First-principles data

GeSiO4 (F-43m), at 1.5 GPa / GW (G0W0 from LDA) / theoretical E_g^dir 7.768 eV
Co2Pt3Si10 (I4/mmm), at 1.5 GPa / PET-MAD-S 1.6 (machine-learned potential) / volume per atom 14.4 Å3/atom
dimanganese antimonide (Mn2Sb) (P4/nmm) / DFT (PBEsol) (remark: not the ground state) / crystallographic density D_x 8.251 g/cm³ / average nearest-neighbour interatomic distance 2.622 Å / cell parameter a 3.866 Å / unit-cell parameter c 6.240 Å / mean first-shell distance at the Mn site 2.667 Å; vs experimental value: density = 7 g/cm³ (tetragonal, 298 K), a = 4.08, c = 6.55 Å (C38)
BaPbSn2O6 (Pm) / DFT (PBEsol) / theoretical band-gap energy 0.97 eV
CaYb (Pmmn) / DFT (PBEsol) / bulk modulus B_0 17 GPa
Ge2InGaTe5 (P3m1), +1.5% biaxial strain in the (0001) plane / rev-vdW-DF2 / cell parameter a 4.258 Å / unit-cell parameter c 16.40 Å / crystallographic density D_x 6.240 g/cm³ / average nearest-neighbour interatomic distance 2.905 Å / minimum first-shell distance around Ga 2.783 Å / longest center-to-vertex distance in the Ga coordination polyhedron 2.783 Å
tin(IV) selenide (SnSe2), atomically thin sheet, +1.2% uniaxial strain in its plane, at right angles to a shortest lattice vector / HSE06@PBE / theoretical band-gap energy 1.35 eV
zinc metasilicate (ZnSiO3) (Imm2), -1% biaxial strain in the (010) plane / DFT (PBEsol) / volume per atom 8.6 Å3/atom; vs experimental value: unstrained ZnSiO3 (C2/c): volume = 11.05 Å³/atom (diffraction)
B2 ScCu / MACE-MPA-0 (machine-learned potential) / volume per atom 17.3 Å3/atom; vs experimental value: volume = 17.26 Å³/atom (diffraction)
Zr2WMoS8 (Pm), +3% biaxial strain in the (001) plane, other dimensions held / DFT-LDA / density of electronic states g(E) within roughly 0.4 eV on either side of the Fermi level 0.596 states/eV per atom
InGa2Sb3 (Imm2) / DFT (PBE) / formation enthalpy -0.15 eV per atom
WMo3N4 (C2/m) / r2SCAN meta-GGA / density of electronic states g(E) within roughly 0.2 eV on either side of the Fermi level 0.417 states/eV per atom
body-centered cubic iridium / DFT (PBE) / volume per atom 15.1 Å3/atom; vs experimental value: Ir (Fm-3m): volume = 14.15 Å³/atom (diffraction)
Ti3Mo3Al2C4 (P-3m1), at 12 GPa / AM05 / theoretical band-gap energy 0.00 eV
GeSi5N8 (R-3m), at 1.5 GPa / rev-vdW-DF2 / theoretical E_g^dir 2.400 eV
Sr2RuNbO6 (P4/mmm), at 3 GPa / DFT (PBEsol) / volumetric change -1.512 %